{"formula": "fcc calcium metal", "sg": "Fm-3m", "case": "+3% uniaxial strain along [111]", "xc": "SCAN", "density of states N(E) averaged over approximately EF ± 0.2 eV [states/eV per atom]": 1.157, "mean carrier speed at the Fermi energy [10⁵ m/s]": 4.557, "Drude ħω_p (rms average over x, y and z) [eV]": 4.735, "Drude plasma frequency for light polarized in the basal plane [eV]": 4.798, "bare c-axis plasma frequency ωp,c [eV]": 4.606, "orientation-averaged ρλ product [10⁻¹⁶ Ω m²]": 12.31}
{"formula": "Cu2CdGeSeTe3", "sg": "Cm", "case": "+1.5% biaxial strain in the (001) plane", "xc": "PBEsol", "density of states N(E) averaged over approximately EF ± 0.2 eV [states/eV per atom]": 0.055, "energy difference ΔE with respect to the unstrained lattice [meV/atom]": 2.229, "⟨σ∥⟩ (tension positive) [GPa]": 0.884}
{"formula": "Lu2AsBi", "sg": "R-3m", "case": "+2.4% biaxial strain in the (0001) plane", "xc": "PBEsol", "density of states N(E) averaged over approximately EF ± 0.2 eV [states/eV per atom]": 0.173, "mean carrier speed at the Fermi energy [10⁵ m/s]": 7.073, "energy difference ΔE with respect to the unstrained lattice [meV/atom]": 9.661, "⟨σ∥⟩ (tension positive) [GPa]": 2.540}
{"formula": "niobium monophosphide", "sg": "R3m", "case": "on the lattice of ZrP", "xc": "WC", "density of states N(E) averaged over approximately EF ± 0.2 eV [states/eV per atom]": 0.990, "mean carrier speed at the Fermi energy [10⁵ m/s]": 3.357}
{"formula": "Ta3Fe", "sg": "P4/mmm", "xc": "revTPSS", "density of states N(E) averaged over approximately EF ± 0.2 eV [states/eV per atom]": 0.686, "mean carrier speed at the Fermi energy [10⁵ m/s]": 4.898, "spin polarization around the Fermi energy [%]": 22.17, "maximum site-projected spin moment [μ_B]": 1.087}
{"formula": "Hf2TiRuN4", "sg": "P2/m", "xc": "r2SCAN", "density of states N(E) averaged over approximately EF ± 0.2 eV [states/eV per atom]": 0.663}
{"formula": "SrMgAg2Si2", "sg": "P-3m1", "xc": "HSEsol", "density of states N(E) averaged over approximately EF ± 0.2 eV [states/eV per atom]": 0.336, "GH [GPa]": 37.34, "Young's modulus E in the Hill approximation [GPa]": 94.91, "elastic stiffness constant C11 [GPa]": 153.6, "elastic stiffness constant C12 [GPa]": 53.20, "elastic stiffness constant C13 [GPa]": 35.42}
{"formula": "In2Ga3P3Bi2", "sg": "R3m", "xc": "rMS-RPBEl", "density of states N(E) averaged over approximately EF ± 0.2 eV [states/eV per atom]": 0.144}
{"formula": "TiW2C2", "sg": "Immm", "case": "on the lattice of TiNb2C2", "xc": "HSE06", "density of states N(E) averaged over approximately EF ± 0.2 eV [states/eV per atom]": 0.363}
{"formula": "MgTiCuZn", "sg": "F-43m", "xc": "r2SCAN", "density of states N(E) averaged over approximately EF ± 0.2 eV [states/eV per atom]": 0.485, "mean carrier speed at the Fermi energy [10⁵ m/s]": 4.657}
{"formula": "In5N3P2", "sg": "R3m", "xc": "PBEsol", "density of states N(E) averaged over approximately EF ± 0.2 eV [states/eV per atom]": 0.071}
{"formula": "AlB2-type chromium diboride", "case": "+2.25% shear strain between [1-100] and [11-20]", "xc": "r2SCAN", "density of states N(E) averaged over approximately EF ± 0.2 eV [states/eV per atom]": 0.396, "mean carrier speed at the Fermi energy [10⁵ m/s]": 3.215, "spin polarization around the Fermi energy [%]": 67.90, "maximum site-projected spin moment [μ_B]": 2.070, "energy difference ΔE with respect to the unstrained lattice [meV/atom]": 2.994, "τ [GPa]": 5.342, "observed": "unstrained CrB2 (hexagonal C32 (AlB2-type), P6/mmm): ordered moment 0.5 μB (single crystal, for Cr, neutron scattering)"}